Simulation summary

r2SCAN+rVV10 run on CsMnPO4 [Pna21] finished: mean atomic volume = 17.2 A^3/atom
DFT (LDA) run on xenotime yttrium phosphate [I41/amd] finished: mean atomic volume = 11.5 A^3/atom; vs lab value: volume 11.87 Å³/atom (diffraction)
DFT-r2SCAN run on cubic ZrOs2B [Pm-3m] finished: mean atomic volume = 13.9 A^3/atom
DFT-r2SCAN run on cubic VW2Mo [Fm-3m] finished: mean atomic volume = 15.1 A^3/atom
DFT-r2SCAN run on hexagonal Be4SiN4 [P63mc] finished: mean atomic volume = 7.5 A^3/atom
DFT-PBE run on Gd2Y4O9 [C2/m] finished: mean atomic volume = 14.2 A^3/atom
DFT-r2SCAN run on NaLuHg2F6 [Cmcm] finished: mean atomic volume = 15.7 A^3/atom
DFT-r2SCAN run on tetragonal CaFe2Co2B4 [P-4] finished: mean atomic volume = 10.3 A^3/atom
DFT-r2SCAN run on Ni3SiAs5 [P2/m] finished: mean atomic volume = 15.9 A^3/atom
DFT-HSE06 run on orthorhombic RbLuW2O8 [Pbcn] finished: mean atomic volume = 16.4 A^3/atom
r2SCAN+U run on double perovskite Ba2MgMoO6 finished: mean atomic volume = 13.3 A^3/atom
DFT-r2SCAN run on Pb2HgTiO5 [P4mm] finished: mean atomic volume = 15.7 A^3/atom